Computed values

crystal & symmetry & case & method & result & measured \\
\hline
ScGaGeSiO7 & P1 & -3% biaxial strain in the (001) plane, other dimensions held & DFT-r2SCAN & wavenumber of the lowest-lying optical phonon at the Brillouin zone centre (negative if imaginary) 133.1 1/cm; ⟨ε_∞⟩ 3.451; mean long-wavelength refractive index 1.858 & - \\
WC-type MoN & #187 & +2.4% biaxial strain in (0001), no Poisson relaxation & DFT (LDA) & wavenumber of the lowest-lying optical phonon at the Brillouin zone centre (negative if imaginary) 468.7 1/cm & - \\
Na5Sr2As3 & I4/mmm & - & MACE-MPA-0 (machine-learned potential) & wavenumber of the lowest-lying optical phonon at the Brillouin zone centre (negative if imaginary) 33.28 1/cm & - \\
L12 TiPd3 & - & keeping the TiZn3 lattice & DFT-PBEsol & wavenumber of the lowest-lying optical phonon at the Brillouin zone centre (negative if imaginary) 145.1 1/cm & - \\
AlMoN2 & P-3m1 & - & DFT-PBEsol & wavenumber of the lowest-lying optical phonon at the Brillouin zone centre (negative if imaginary) 237.8 1/cm & - \\
fluorite CdF2 & - & - & DFT-PBEsol & wavenumber of the lowest-lying optical phonon at the Brillouin zone centre (negative if imaginary) 218.2 1/cm; ⟨ε_∞⟩ 2.901; mean long-wavelength refractive index 1.703; birefringence (n_e − n_o) 0.000 & electronic permittivity 2.4, refractive index 1.56 (at 589 nm, 298 K) \\
perovskite AgMgF3 & - & - & DFT (LDA) & wavenumber of the lowest-lying optical phonon at the Brillouin zone centre (negative if imaginary) 64.04 1/cm; ⟨ε_∞⟩ 2.910; mean long-wavelength refractive index 1.706; birefringence (n_e − n_o) 0.000 & - \\
1T-HfS2 & P-3m1 & +2% uniaxial strain along [1-100] & PBE+D3(BJ) & wavenumber of the lowest-lying optical phonon at the Brillouin zone centre (negative if imaginary) 147.1 1/cm; ⟨ε_∞⟩ 8.822; mean long-wavelength refractive index 2.970 & unstrained HfS2 (P-3m1): electronic permittivity 6.2 (in the basal plane, infrared reflectivity), refractive index 2.49 \\